{"compound": "PtNi3Si4", "space_group": "Pm, monoclinic", "method": "r²SCAN", "mean atomic volume [Å³ per atom]": 13}
{"compound": "wurtzite GaAs", "method": "PBE0@PBE", "calculated smallest direct gap [eV]": 1.464, "experimental value": "GaAs (ZnS type, F-43m): band gap = 1.35 eV (298 K)"}
{"compound": "Li4MnCo3O8", "space_group": "R-3m, rhombohedral", "method": "GGA-PBE", "remark": "doubtful", "DOS near E_F (about ±0.4 eV) [states/eV per atom]": 0.269, "degree of spin polarisation around E_F [%]": -73.16}
{"compound": "NaSrLaWO6", "space_group": "F-43m", "method": "HSE06@PBE", "calculated energy gap [eV]": 4.2}
{"compound": "CaTi2CrO7", "space_group": "P21/m, monoclinic", "method": "r²SCAN", "net spin moment [μ_B/atom]": 0.2}
{"compound": "WCuAl10", "space_group": "R-3, rhombohedral", "method": "r²SCAN", "ρ_calc [g/cm^3]": 4.712, "average nearest-neighbour interatomic distance [Å]": 2.729, "unit cell dimension a [Å]": 4.869, "c-axis length [Å]": 26.64, "W-site bond length averaged over the 12 nearest neighbours [Å]": 2.773}
{"compound": "YAlO3", "space_group": "R-3c, rhombohedral", "system": "-0.5% biaxial strain in the (0001) plane", "method": "MACE-MPA-0 (machine-learned potential)", "mean atomic volume [Å³ per atom]": 10, "experimental value": "unstrained YAlO3 (P63/mmc): volume = 12.34 Å³/atom (diffraction)"}
{"compound": "HgTe", "space_group": "P6422, hexagonal", "method": "GGA-PBEsol", "remark": "doubtful", "DOS near E_F (about ±0.2 eV) [states/eV per atom]": 0.046}